K2CuMgBr5 (space group Cmc21) | r2SCAN+rVV10 | volume 27.8 Å³/atom
monoclinic AlGaNi2Y2 (space group No. 6) | r2SCAN meta-GGA | volume 17.8 Å³/atom
Ca6InN5 (space group P63/mcm) | r2SCAN meta-GGA | volume 18.5 Å³/atom
triclinic KS3Te (space group No. 2) | r2SCAN+rVV10 | volume 28.2 Å³/atom
triclinic AuBr6CuRb (space group No. 1) | r2SCAN+U+rVV10 | volume 31.4 Å³/atom
Sr2CrPuO6 (space group P-1) | r2SCAN+U | volume 13.3 Å³/atom
monoclinic F8Sb2Zn (space group No. 12) | r2SCAN+rVV10 | volume 14.1 Å³/atom
rhombohedral Co17LaY (space group No. 160) | r2SCAN meta-GGA | volume 12.8 Å³/atom
V3WRu2 (space group Cmmm) | r2SCAN meta-GGA | volume 13.7 Å³/atom
Cu5Ga (space group P-62m) | r2SCAN meta-GGA | volume 11.9 Å³/atom
tetragonal AuInS4Zn2 (space group No. 121) | r2SCAN meta-GGA | volume 21.7 Å³/atom
monoclinic Bi2La4SeSn (space group No. 10) | r2SCAN+rVV10 | volume 34.2 Å³/atom
tetragonal SbSiV (space group No. 129) | r2SCAN meta-GGA | volume 16.3 Å³/atom
trigonal AsHgO6Pt (space group No. 163) | r2SCAN meta-GGA | volume 12.1 Å³/atom
monoclinic N4ScTi2Zr (space group No. 10) | r2SCAN meta-GGA | volume 10.6 Å³/atom
cubic O8Pa3Yb (space group No. 221) | r2SCAN meta-GGA | volume 13.1 Å³/atom
monoclinic CeILaN2 (space group No. 11) | r2SCAN+rVV10 | volume 24.5 Å³/atom
orthorhombic As3PtSr2 (space group No. 69) | r2SCAN+rVV10 | volume 24.5 Å³/atom
triclinic C19H13ClN2O2 (space group No. 2) | r2SCAN+rVV10 | volume 10.3 Å³/atom
cubic Cu4InYb (space group No. 216) | r2SCAN meta-GGA | volume 15.3 Å³/atom [measured: volume = 15.28 Å³/atom (diffraction)]
C19H19FeN (space group P21) | r2SCAN+rVV10 | volume 9.0 Å³/atom
trigonal GeHgI6Np (space group No. 149) | r2SCAN+rVV10 | volume 43.6 Å³/atom
orthorhombic As2Hf7Sb2 (space group No. 44) | r2SCAN meta-GGA | volume 20.9 Å³/atom
tetragonal Pd7Ti (space group No. 139) | r2SCAN meta-GGA | volume 14.9 Å³/atom